Simulation summary

formula, symmetry, system, functional, remark, result, expt.
wurtzite zinc(II) selenide, -, -, r2SCAN, -, "mean κ_lat (T = 300 K) 17.62 W/m-K; basal-plane (⊥ c) lattice thermal conductivity at T = 300 K 17.21 W/m-K; c-axis lattice thermal conductivity at 300 K 18.42 W/m-K; κ_l,avg (300 K, no isotope scattering) 18.65 W/m-K", "ZnSe (F-43m): thermal conductivity = 0.19 W/(cm K) (300 K, lattice part), thermal conductivity = 0.19 W/(cm K) (298 K); ZnSe (sphalerite, F-43m): thermal conductivity = 19 W/(m K)"
B3 aluminum antimonide, -, -, r2SCAN, -, "mean κ_lat (T = 300 K) 63.49 W/m-K; κ_l,avg (300 K, no isotope scattering) 67.31 W/m-K", "thermal conductivity = 0.56 W/(cm K) (zincblende, polycrystal, 300 K, large grain)"
ZnSiO3, R3c, -, r2SCAN, doubtful, "mean κ_lat (T = 300 K) 10.87 W/m-K; c-axis lattice thermal conductivity at 300 K 11.26 W/m-K; κ_l,avg (300 K, no isotope scattering) 11.10 W/m-K", -
InGaAl3N5, R3m, -1.5% biaxial strain in the (0001) plane, PET-OMAD-S (machine-learned potential), -, "mean κ_lat (T = 300 K) 83.52 W/m-K; basal-plane (⊥ c) lattice thermal conductivity at T = 300 K 108.9 W/m-K; κ_l,avg (300 K, no isotope scattering) 85.96 W/m-K", -
γ-triphosphorus pentanitride, -, -, PET-OMat-S (machine-learned potential), -, "mean κ_lat (T = 300 K) 71.35 W/m-K; κ_l,avg (300 K, no isotope scattering) 71.49 W/m-K", -
SnHfO4, Pmn21, -, PET-OMat-S (machine-learned potential), -, "mean κ_lat (T = 300 K) 16.48 W/m-K; κ_l,avg (300 K, no isotope scattering) 16.77 W/m-K", -
Ga₄HgAs₄Se, R3m, -, r2SCAN, doubtful, "mean κ_lat (T = 300 K) 4.494 W/m-K; c-axis lattice thermal conductivity at 300 K 1.453 W/m-K; κ_l,avg (300 K, no isotope scattering) 4.566 W/m-K", -
Zn₆S₅Se, C222, -, PET-OMat-S+D3(BJ) (machine-learned potential), -, "mean κ_lat (T = 300 K) 19.70 W/m-K; κ_l,avg (300 K, no isotope scattering) 21.23 W/m-K", -
Zn4STe3, Amm2, -, PET-OMAD-S (machine-learned potential), -, "mean κ_lat (T = 300 K) 8.300 W/m-K; κ_l,avg (300 K, no isotope scattering) 8.587 W/m-K", -
Al₄GaN₅, R3m, 4 GPa, r2SCAN, -, "mean κ_lat (T = 300 K) 153.1 W/m-K; basal-plane (⊥ c) lattice thermal conductivity at T = 300 K 194.7 W/m-K; κ_l,avg (300 K, no isotope scattering) 159.3 W/m-K", -
HgZnS₂, P-4m2, -, r2SCAN, -, "mean κ_lat (T = 300 K) 2.554 W/m-K; basal-plane (⊥ c) lattice thermal conductivity at T = 300 K 3.087 W/m-K; c-axis lattice thermal conductivity at 300 K 1.489 W/m-K; κ_l,avg (300 K, no isotope scattering) 2.604 W/m-K", -
Cd₄SeS₃, P-43m, -, r2SCAN, -, "mean κ_lat (T = 300 K) 9.875 W/m-K; κ_l,avg (300 K, no isotope scattering) 10.19 W/m-K", -
Ba2STe, R3m, -, PET-MAD-S 1.6 (machine-learned potential), -, "mean κ_lat (T = 300 K) 2.328 W/m-K; basal-plane (⊥ c) lattice thermal conductivity at T = 300 K 2.221 W/m-K; c-axis lattice thermal conductivity at 300 K 2.540 W/m-K; κ_l,avg (300 K, no isotope scattering) 2.347 W/m-K", -
ZnMg₄O₅, I4/m, -, r2SCAN, -, "mean κ_lat (T = 300 K) 19.87 W/m-K; basal-plane (⊥ c) lattice thermal conductivity at T = 300 K 19.75 W/m-K; c-axis lattice thermal conductivity at 300 K 20.11 W/m-K; κ_l,avg (300 K, no isotope scattering) 20.55 W/m-K", -
wurtzite-derived Mg₂PN₃, -, "(100) biaxial strain, ε = -2%", PET-OMat-S (machine-learned potential), -, "mean κ_lat (T = 300 K) 23.52 W/m-K; κ_l,avg (300 K, no isotope scattering) 24.11 W/m-K", -
Sn3O4, Pbam, -, PET-MAD-S 1.6 (machine-learned potential), -, "mean κ_lat (T = 300 K) 6.281 W/m-K; κ_l,avg (300 K, no isotope scattering) 6.418 W/m-K", -
Al₂GaN₃, Immm, -, PBEsol, doubtful: two programs disagree under PBEsol, "mean κ_lat (T = 300 K) 24.75 W/m-K; κ_l,avg (300 K, no isotope scattering) 24.91 W/m-K", -
ZnCdSe₂, I-42d, -, PET-OMAD-S (machine-learned potential), -, "mean κ_lat (T = 300 K) 5.888 W/m-K; basal-plane (⊥ c) lattice thermal conductivity at T = 300 K 6.078 W/m-K; c-axis lattice thermal conductivity at 300 K 5.508 W/m-K; κ_l,avg (300 K, no isotope scattering) 5.999 W/m-K", -
AlGaZnS₄, I-4, -, PET-OMAD-S (machine-learned potential), -, "mean κ_lat (T = 300 K) 11.46 W/m-K; basal-plane (⊥ c) lattice thermal conductivity at T = 300 K 10.70 W/m-K; c-axis lattice thermal conductivity at 300 K 12.99 W/m-K; κ_l,avg (300 K, no isotope scattering) 11.76 W/m-K", -
wurtzite ZnO, P63mc, -, PET-OMat-S+D3(BJ) (machine-learned potential), -, "mean κ_lat (T = 300 K) 48.95 W/m-K; basal-plane (⊥ c) lattice thermal conductivity at T = 300 K 45.42 W/m-K; c-axis lattice thermal conductivity at 300 K 56.00 W/m-K; κ_l,avg (300 K, no isotope scattering) 54.66 W/m-K", "thermal conductivity = 60 W/(m K) (300 K), thermal conductivity = 60 W/(m K) (wurtzite, in the basal plane), thermal conductivity = 54 W/(m K) (single crystal, along c, 300 K)"
Ge₂SiN₄, Imma, "(001) biaxial strain, ε = -0.75%", PET-OMAD-S (machine-learned potential), -, "mean κ_lat (T = 300 K) 60.76 W/m-K; κ_l,avg (300 K, no isotope scattering) 66.16 W/m-K", -
beta-cristobalite silicon dioxide, I-42d, -, PET-OMat-S (machine-learned potential), -, "mean κ_lat (T = 300 K) 11.14 W/m-K; basal-plane (⊥ c) lattice thermal conductivity at T = 300 K 11.48 W/m-K; c-axis lattice thermal conductivity at 300 K 10.46 W/m-K; κ_l,avg (300 K, no isotope scattering) 11.16 W/m-K", "SiO2 (amorphous, vitreous silica): thermal conductivity = 1.4 W/(m K) (298 K); SiO2 (quartz, P3121): thermal conductivity = 6.19 W/(m K) (in the basal plane, 323 K); SiO2 (α-quartz, P3121): thermal conductivity = 8.8 W/(m K) (single crystal, along c, 350 K)"
Hg₃CdS₄, P-43m, -, r2SCAN, -, "mean κ_lat (T = 300 K) 0.739 W/m-K; κ_l,avg (300 K, no isotope scattering) 0.742 W/m-K", -
zinc aluminum telluride (ZnAl₂Te₄), P-42m, -, r2SCAN, -, "mean κ_lat (T = 300 K) 7.827 W/m-K; basal-plane (⊥ c) lattice thermal conductivity at T = 300 K 8.607 W/m-K; c-axis lattice thermal conductivity at 300 K 6.266 W/m-K; κ_l,avg (300 K, no isotope scattering) 8.161 W/m-K", -
ZnMgS₂, P-4m2, -, r2SCAN, -, "mean κ_lat (T = 300 K) 17.28 W/m-K; basal-plane (⊥ c) lattice thermal conductivity at T = 300 K 18.27 W/m-K; c-axis lattice thermal conductivity at 300 K 15.29 W/m-K; κ_l,avg (300 K, no isotope scattering) 18.17 W/m-K", -
Sn₂S₃Se, Ima2, -, PET-MAD-S 1.6 (machine-learned potential), -, "mean κ_lat (T = 300 K) 5.099 W/m-K; κ_l,avg (300 K, no isotope scattering) 5.182 W/m-K", -
LiRhSe2, P-3m1, -, r2SCAN, -, "mean κ_lat (T = 300 K) 8.680 W/m-K; basal-plane (⊥ c) lattice thermal conductivity at T = 300 K 12.07 W/m-K; c-axis lattice thermal conductivity at 300 K 1.889 W/m-K; κ_l,avg (300 K, no isotope scattering) 9.070 W/m-K", -
C, Fd-3m, -2.4% uniaxial strain along [111], PET-OMat-S (machine-learned potential), -, "mean κ_lat (T = 300 K) 2435 W/m-K; basal-plane (⊥ c) lattice thermal conductivity at T = 300 K 2388 W/m-K; c-axis lattice thermal conductivity at 300 K 2531 W/m-K; κ_l,avg (300 K, no isotope scattering) 3405 W/m-K", "unstrained C (diamond, Fd-3m): thermal conductivity = 2000 W/(m K) (type I), thermal conductivity = 2100 W/(m K) (typical value)"
GaAlP₂, P-4m2, 4/4 superlattice, PBEsol, -, "mean κ_lat (T = 300 K) 40.18 W/m-K; basal-plane (⊥ c) lattice thermal conductivity at T = 300 K 46.84 W/m-K; κ_l,avg (300 K, no isotope scattering) 41.44 W/m-K", -
SnSi₃, P-6m2, uniaxial strain ∥ [0001]: +1%, PET-OMat-S (machine-learned potential), -, "mean κ_lat (T = 300 K) 31.65 W/m-K; basal-plane (⊥ c) lattice thermal conductivity at T = 300 K 38.17 W/m-K; c-axis lattice thermal conductivity at 300 K 18.63 W/m-K; κ_l,avg (300 K, no isotope scattering) 34.34 W/m-K", -
Al₂In₂AsP₃, R3m, -, PET-MAD-S 1.6 (machine-learned potential), -, "mean κ_lat (T = 300 K) 23.71 W/m-K; basal-plane (⊥ c) lattice thermal conductivity at T = 300 K 29.34 W/m-K; c-axis lattice thermal conductivity at 300 K 12.45 W/m-K; κ_l,avg (300 K, no isotope scattering) 23.77 W/m-K", -
ZnMg₃O₄, Pmm2, "(001) biaxial strain, ε = +1.5%", PET-OMat-S (machine-learned potential), -, "mean κ_lat (T = 300 K) 17.89 W/m-K; κ_l,avg (300 K, no isotope scattering) 18.39 W/m-K", -